Calculated properties

## IrAuS4 in P2/m
vdW-DF-cx results
calculated smallest direct gap: 0.786 eV

## YRh3Si2 in P6/mmm, #191
HSE06 hybrid DFT results
volume: 16 Å³ per atom

## Ti5Ni3Pd3Al in Imm2, #44
rSCAN results
density of states within about 0.4 eV of the Fermi level: 1.051 states/eV per atom

## MnFeZn4 in Immm, #71
MACE-MPA-0 (machine-learned potential) results
energy of formation: 0.0 eV per atom

## GaAl4N5 in I4/m, #87, -1.5% [100] uniaxial strain
DD-r2SCANH results
calculated smallest direct gap: 6.021 eV

## BaSrZr2O6 in I-42m, #121
r2SCAN meta-GGA results
remark: doubtful
hole mass (harmonic mean over directions): 2.441 m_e

## Sn3S4Se2, isolated sheet
DFT (PBEsol) results
ionization potential: 6.1 eV

## ZnCdSe4 in P21/c, #14
SevenNet-l3i5 (machine-learned potential) results
shear modulus (Hill average): 14.14 GPa
Young's modulus (Hill average): 38.98 GPa
Poisson's ratio (Hill average): 0.378
longitudinal speed of sound in a polycrystal: 3.522 km/s
transverse speed of sound in a polycrystal: 1.559 km/s
elastic Debye temperature: 182.9 K

## Ti2GaN in P63/mmc, #194, uniaxially strained by +2.25% along [0001], zero transverse strain
DFT-LDA results
density of states within about 0.2 eV of the Fermi level: 0.425 states/eV per atom

## Zr2Pd2InP in I-42d, #122, +2.25% isotropic strain within the (100) plane
HSE06 hybrid DFT results
onset of strong absorption (10 per μm): 1.364 eV
reflectance at 589 nm: 50.14 %
refractive index at 589 nm: 4.836
extinction coefficient at 589 nm: 2.177
refractive index at 193 nm: 1.905
extinction coefficient at 193 nm: 2.385

## Ga2AlAs3 in Cmc21, #36, -1% [100] uniaxial strain
MACE-MPA-0+D3(BJ) (machine-learned potential) results
energy relative to the unstrained cell: 0.670 meV/atom
uniaxial stress, positive in tension: -0.939 GPa

## MnPdP in Pmmn, #59, FM configuration
DFT (PBEsol) results
volume: 13 Å³ per atom

## Cr2GeN in P63/mmc, #194
v2-sregTM results
density of states within about 0.2 eV of the Fermi level: 0.674 states/eV per atom
spin polarisation near the Fermi level: 21.57 %
largest spin moment on one atom: 2.176 μB

## Li2HgSiSe4 in Pmn21
r2SCAN meta-GGA results
onset of strong absorption (10 per μm): 2.551 eV
reflectance at 589 nm: 24.01 %
refractive index at 589 nm: 2.920
extinction coefficient at 589 nm: 0.064
refractive index at 193 nm: 2.494
extinction coefficient at 193 nm: 1.366

## AgLiIn2Te4 in Aem2, #39
r2SCAN meta-GGA results
remark: doubtful: it includes the strain energy of another functional's geometry
energy relative to the I-4 order: 33.01 meV/atom

## C2N2Te in Cmce, #64, at 3 GPa
MACE-MPA-0+D3(BJ) (machine-learned potential) results
volume: 19 Å³ per atom

## BaSrTiRuO6 in F-43m
r2SCAN+D3(BJ) results
calculated band gap: 0.0 eV

## MoZr5N5 in C2/m, #12
MS-B86bl results
calculated band gap: 0.0 eV

## hafnium nitride (HfN) in P63/mmc, #194, initially NiAs-type
r2SCAN meta-GGA results
density of states within about 0.2 eV of the Fermi level: 0.312 states/eV per atom
mean Fermi velocity: 5.442 10⁵ m/s
shear modulus (Hill average): 139.2 GPa
Young's modulus (Hill average): 353.8 GPa
elastic constant C11: 459.6 GPa
elastic constant C12: 110.5 GPa
measured: HfN (Fm-3m): shear modulus = 141 GPa (isotropic average); HfN (NaCl type, Fm-3m): Young's modulus = 464 GPa

## Hg3ZnS2Te2 in P3m1, on the lattice of Cd3ZnS2Te2
PBE0 results
remark: doubtful: the run may have ended in a false, metastable or unconverged electronic or spin state
calculated smallest direct gap: 0.562 eV

## LiLa2RuO6 in C2/m, #12, -2.4% isotropic strain within the (001) plane
HSE06 hybrid DFT results
volume: 12 Å³ per atom
measured: unstrained LiLa2RuO6 (P21/c): volume = 12.20 Å³/atom (diffraction)

## Ge6SnSSe6 in R3m, #160
TM results
remark: doubtful: it includes the strain energy of another functional's geometry
energy of formation: -0.2 eV per atom

## Na4CsH5 in R-3m, #166
PET-MAD-S 1.6 (machine-learned potential) results
elastic constant C44: 17.37 GPa
Poisson's ratio (Hill average): 0.147
longitudinal speed of sound in a polycrystal: 4.116 km/s
transverse speed of sound in a polycrystal: 2.648 km/s
elastic Debye temperature: 336.6 K

## Ti2Ru2CoCuAl2 in P-4m2, #115
DFT (PBEsol) results
density: 7.484 g/cm³
mean distance to the nearest neighbour: 2.565 Å
lattice constant a: 4.192 Å
lattice constant c: 5.989 Å
mean distance from the Ru site to its 8 nearest neighbours: 2.576 Å

## CuW8 in I4/mmm, #139
r2SCAN meta-GGA results
density of states within about 0.2 eV of the Fermi level: 0.711 states/eV per atom

## PtFe6Ni7 in P4/mmm, #123, at 6 GPa
PBEsol+DMFT results
largest lasting moment of a d shell in the paramagnet: 2.270 μB
largest instantaneous moment of a d shell: 2.615 μB

## Au2Ag2Ga in C2/c
DFT (PBEsol) results
volume: 17 Å³ per atom

## V2Re2C3 in C2/m, #12
r2SCAN meta-GGA results
density of states within about 0.2 eV of the Fermi level: 0.457 states/eV per atom

## CsClF2 in R-3m, #166
WC results
remark: doubtful
hole mass (harmonic mean over directions): 4.206 m_e

## Hf4InGa in Cmmm, #65
r2SCAN meta-GGA results
energy of formation: -0.3 eV per atom

## Mn2NbS4 in C2/m, #12
TM results
remark: doubtful: it includes the strain energy of another functional's geometry
energy of formation: -0.8 eV per atom

## Zn2HgP6F6 in C2/m
rVV10 results
energy of formation: -1.2 eV per atom